Simulation summary

formula  space group  functional  remark  result  measured
double perovskite Y2CoMnO6  -  DFT-HSE06  -  computed least direct gap 1.89 eV; density 6.02 g/cm³; energy above competing phases 59 meV/atom  -
SrMnO3  Pnma  DFT-HSE06  -  computed least direct gap 4.19 eV  SrMnO3 (4H hexagonal perovskite, P63/mmc): band gap 2.5 eV (film, UV-Vis transmission)
GaMo4S8  F-43m  DFT-HSE06  -  computed least direct gap 1.10 eV  -
AgCr2F7  C2/c  DFT-HSE06  -  computed least direct gap 4.25 eV  -
NdInO3 perovskite  -  DFT-HSE06  4f levels left out  computed least direct gap 4.26 eV  band gap 4.13 eV (orthorhombic perovskite, ceramic, diffuse reflectance spectroscopy)
RbSbO3  R-3  DFT-HSE06  -  computed least direct gap 4.80 eV  -
In2GaAlO6  P-6m2  DFT-HSE06  -  computed least direct gap 3.87 eV; computed band gap with spin-orbit coupling 3.55 eV  -
WMoO6  Pmn21  DFT-HSE06  -  computed least direct gap 3.64 eV; computed band gap with spin-orbit coupling 2.65 eV  -
CsGaSe2  I-42d  DFT-r2SCAN  -  computed least direct gap 2.18 eV  -
SrNdAlGeO6  P21/m  DFT-HSE06  4f levels left out  computed least direct gap 5.42 eV; computed band gap with spin-orbit coupling 5.42 eV  -
Ta4Nb3Te14  Ama2  r2SCAN+rVV10  -  computed least direct gap 0.07 eV  -
TlGaTe2  C2  DFT-r2SCAN  -  computed least direct gap 1.24 eV  -
Tl3InTiGeO10  P21/m  HSEsol  -  computed least direct gap 2.06 eV; computed band gap with spin-orbit coupling 2.01 eV; density 8.78 g/cm³; energy above competing phases 15 meV/atom  -
SnWO4  Pbcn  DFT-HSE06  -  computed least direct gap 3.35 eV  SnWO4 (β, P213): band gap 2.7 eV (approximate)
AgInS2  R-3m  DFT-HSE06  -  computed least direct gap 0.91 eV; computed band gap with spin-orbit coupling 0.90 eV  AgInS2 (chalcopyrite, I-42d): band gap 1.9 eV (298 K, low-temperature form); AgInS2 (I-42d): band gap 1.87 eV (300 K)
CuGaO2  Pna21  DFT-HSE06  -  computed least direct gap 1.55 eV  band gap 1.47 eV (powder, diffuse reflectance absorption edge)